crystal; symmetry; case; experimental value; theory; remark; result
Ta₃TiC₃; R3m; Zr_Ta (site 1 of 3), 1 in 12; -; DFT (LDA); -; substitution energy -0.28 eV
Zr₃O; P6₃22; neutral Vac_Zr, 24-atom cell; -; DFT-PBE; -; density of states within about 0.4 eV of the Fermi level 0.763 states/eV per atom
zinc-blende InP; F-43m; -; band gap = 1.35 eV (sphalerite, at Γ); AM05; -; calculated band gap 0.66 eV
MoSeTe; R3m; free-standing 2D crystal, 2 layers; -; rSCAN; -; calculated band gap 0.83 eV
CdAs; Pbca; -; -; PBEsol+D3(BJ); doubtful: it includes the strain energy of another functional's geometry; energy of formation 0.01 eV/atom
cubic K2SiF6; Fm-3m; -; optical gap = 9.6 eV (powder, 7.3 K, exciton peak in synchrotron VUV luminescence excitation spectrum); PBE0; -; "calculated widest gap near the Fermi level 10.71 eV; calculated gap between filled and empty levels 10.71 eV"
InAlGaScO₆; R3; neutral Al_Sc, 40-atom cell, from the pure elements; -; DFT-PBE; doubtful: it includes the strain energy of another functional's geometry; defect formation energy 1.38 eV
beta-Si3N4; P63/m; (0001) surface, 5.8 Å film; Si3N4 (amorphous): electron affinity = 2.1 eV; PBEsol+D3(BJ); -; electron affinity 3.98 eV
ordered Ge₀.₂Si₀.₈; C2/m; -; -; DFT (LDA); doubtful: it includes the strain energy of another functional's geometry; energy of formation 0.03 eV/atom
TiSi; Cmmm; Hf substituting for Ti, 25% Hf; -; TPSS; -; density of states within about 0.4 eV of the Fermi level 0.610 states/eV per atom
WTeCrMoO₁₂; P4; -; -; DFT-r2SCAN; -; calculated band gap 0.36 eV
ordered In₀.₂Ga₀.₄Al₀.₄As(112̄0) surface; R3m; 8.2 Å film; -; DFT-PBEsol; -; electron affinity 4.05 eV
GaHf₂Sb₃; P4̄m2; neutral Vac_Sb (8-fold site), 24-atom cell; -; DFT-PBE; -; density of states within about 0.4 eV of the Fermi level 0.431 states/eV per atom
KLiTa2O6; R3; Sr substituting for K, 1 in 4; -; SevenNet-0 (machine-learned potential); -; substitution energy -2.16 eV
WNbS₄; -; neutral Vac_Nb in a sheet, 36-atom cell; -; DFT-PBEsol; -; work function 5.92 eV
V₂Ti₃Si₃; P6₃/mcm; neutral Ti_V, 32-atom cell, from the pure elements; -; DFT (LDA); -; defect formation energy -0.08 eV